Simulation summary

formula; space group; case; experiment; method; remark; result
Co4Ni3Cu; Pmmm; +3% axial strain in the [010] direction; -; optB86b-vdW; -; total magnetic moment per atom 1.0 Bohr magnetons per atom
Sr2CoVO6; P4/mmm; -; -; DFT-PBEsol; -; "lattice parameter a 3.805 Å; c 7.542 Å; ρ_calc 5.796 g/cc; ⟨dNN⟩ 2.025 Å; shortest V–neighbor distance in the first coordination shell 1.835 Å; longest V bond length in the first coordination shell 1.902 Å"
RhAg; Cmmm; -; -; MACE-MPA-0 (machine-learned potential); -; volume per atom 16 A^3/atom
GeSiCSn; Cm; -0.75% biaxial strain in the (001) plane; -; PET-MAD-S 1.6 (machine-learned potential); -; volume per atom 18 A^3/atom
LuTlPI; R3m; -; -; PET-OMat-S+D3(BJ) (machine-learned potential); without LO-TO splitting; highest-frequency Γ mode without LO–TO splitting 262 cm^-1
RhCo2CuAl2; P-4m2; -; -; DFT-PBEsol; -; formation energy 0.1 eV per atom
Mg2CuZnO4; P4mm; -; -; DFT-PBEsol; -; formation energy -1.9 eV per atom
Th2Pd; I4/mcm; cell parameters taken from Th2Cu; -; PET-OMat-S (machine-learned potential); without LO-TO splitting; highest-frequency Γ mode without LO–TO splitting 166 cm^-1
Al3As3N8; Pm; -; -; DFT-PBEsol; -; average As-site bond length (4 nearest neighbors) 1.833 Å
Mn2FeO3; P-3m1; -; -; DFT-PBE; -; "density of electronic states g(E) within roughly 0.4 eV on either side of the Fermi level 0.377 states/eV per atom; maximum atom-resolved spin moment 4.021 μ_B"
rock-salt ScAs; -; +1% equibiaxial strain in (001); -; PET-OMat-S (machine-learned potential); -; softest optical mode frequency at q = 0 (negative if unstable) 203.1 cm^-1
In3Te4; Fd-3m; -; -; MACE-MPA-0 (machine-learned potential); without LO-TO splitting; highest-frequency Γ mode without LO–TO splitting 141 cm^-1
ZrTiSi2; Pmc21; +2% uniaxial strain along [001], other dimensions held; -; PET-OMat-S (machine-learned potential); -; "elastic strain energy 4.197 meV atom⁻¹; stress along the uniaxial loading direction (positive for tension) 4.035 GPa"
PbSbAsO6; P312; -1.2% equibiaxial strain in (0001); -; DFT-HSE06; -; calculated band-gap energy 3.4 eV
ordered Ge0.25Si0.75; Cm; -1% axial strain in the [001] direction; -; PBE0; -; calculated direct gap Eg,dir 1.657 eV
ZnTe; -; -; band gap 2.26 eV; DFT-PBE; -; calculated band-gap energy 1.1 eV
rhombohedral perovskite LaAlO3; -; +1.6% equibiaxial strain in (0001); unstrained LaAlO3 (R-3c): volume 10.85 Å³/atom (diffraction); PET-OMat-S (machine-learned potential); -; volume per atom 11 A^3/atom
Hf2ZrTaO8; Pmm2; +0.5% equibiaxial strain in (001); -; MACE-MPA-0 (machine-learned potential); -; "elastic strain energy 0.990 meV atom⁻¹; average of the two in-plane principal stresses (tension taken as positive) 2.809 GPa"
hcp Ni; P63/mmc; -; Ni (Fm-3m): volume 10.94 Å³/atom (diffraction); DFT-PBE; -; volume per atom 11 A^3/atom
LaSc3N4; Pm-3m; Imma atomic arrangement with 50% mixed pairs; -; PET-OMAD-S (machine-learned potential); -; E − E(Cmmm ordering) 135.1 meV atom⁻¹
HfTiNbN3; P-3m1; P-3m1 atomic arrangement with 33% mixed pairs; -; DFT-r2SCAN; -; volume per atom 11 A^3/atom
LiCaAlF6 (LiCAF); -; -; -; DFT (LDA); doubtful: it includes the strain energy of another functional's geometry; formation energy -3.8 eV per atom
Pb2OTe; P-4m2; -; -; rev-vdW-DF2; -; "ρ_calc 8.786 g/cc; ⟨dNN⟩ 2.932 Å; lattice parameter a 5.052 Å; c 4.131 Å; average Te-site bond length (4 nearest neighbors) 2.932 Å"
ordered In0.25Ga0.25Al0.5N; Cm; +1.2% axial strain in the [010] direction; -; HSE06@PBE; -; calculated band-gap energy 3.1 eV
MoCo3GeSi3; R3; at 6 GPa; -; DFT-PBEsol; -; change in cell volume -2.759 %
BiSbSeTe2; P2_1/m; +2.4% equibiaxial strain in (010); -; PBE+D3(BJ); -; softest optical mode frequency at q = 0 (negative if unstable) 37.94 cm^-1
Ti2SiGe; Pmmm; at 5 GPa; -; DFT (LDA); -; volume per atom 14 A^3/atom
NbRu2Al; Fm-3m; -; -; DFT-PBE; -; bulk elastic modulus 231 GPa
TiMo; Cmmm; -; -; DFT-PBE; -; "density of electronic states g(E) within roughly 0.2 eV on either side of the Fermi level 1.225 states/eV per atom; average vF 4.356 10⁵ m/s"
Ti2O3; R-3m; at 3 GPa; -; B3PW91; doubtful: the step to a band edge, which was taken from another method's bands, may not hold here; calculated direct gap Eg,dir 2.417 eV
ordered Ti0.5Zr0.5C; P4/mmm; -; -; DFT-PBEsol; -; volume per atom 11 A^3/atom
ordered Ba0.5Ca0.5TiO3; Fm-3m; -1.2% equibiaxial strain in (001); -; WC; -; calculated direct gap Eg,dir 1.756 eV